At the r2SCAN+rVV10 level, As1 Rb3 Te4 (No. 217) (remark: the crystal is unstable) shows an exothermicity of the O2 uptake reaction of 7.70 eV per molecule. According to r2SCAN+rVV10, I2 O2 W1 (No. 62) has a ΔEf of -1.35 eV/atom. According to PBE, NaCuBr2 (R-3m) has a mass density of 3.01 g/cm³, a ΔE vs. competing phases of 32 meV per atom and an atomization energy per atom of 2.72 eV/atom. According to HSE06, Mo1 Te6 W2 (No. 189) has a theoretical Eg of 1.39 eV. At the r2SCAN+rVV10, quasi-harmonic to first order level, F3 Li1 V1 (No. 155) shows an average linear CTE at 300 K (r2SCAN) of 20.7 ppm/°C and a r2SCAN Grüneisen parameter γ at 300 K of 1.34. At the r2SCAN level, Ca2 N3 P1 (No. 64) shows a mass density of 3.38 g/cm³, a ΔE vs. competing phases of -228 meV per atom and an atomization energy per atom of 4.98 eV/atom. At the r2SCAN level, BeReO3 (R-3c) shows a ΔEf of -1.96 eV/atom. At the r2SCAN level, O4 Rh1 V1 (No. 13) shows a mass density of 6.11 g/cm³, an atomization energy per atom of 5.40 eV/atom and a DOS(EF) of 0.073 per eV per atom. At the HSEsol level, In1 K1 Mg1 Sb2 (No. 119) shows a net magnetization of 0.00 μ_B/atom. At the PBEsol against the same mixture level, Mg2 Ru5 Sn3 (No. 12) (compare: mixture) shows a PBEsol energy relative to the mixture of competing phases of 28 meV per atom. Experiment gives Hg1 O4 S1 (Pmn21) a band gap of 4.13 eV (298 K, UV-Vis-NIR transmittance). At the r2SCANh level, Hg1 O4 S1 (No. 82) shows a theoretical Eg of 3.03 eV. In the lab, B1 O3 Y1 (Cmcm) shows a volume of 10.89 Å³/atom (diffraction). At the r2SCAN level, B1 O3 Y1 (No. 155) shows an average volume per atom of 11.9 Å³/atom.